Q: What does PET-MAD-S 1.6 (machine-learned potential) give for α-Si3N4 (-3% biaxial strain in the (0001) plane)?
A: The volume is 10.0 A^3/atom.
As measured, unstrained Si3N4 (P31c) has a volume of 10.49 Å³/atom (diffraction).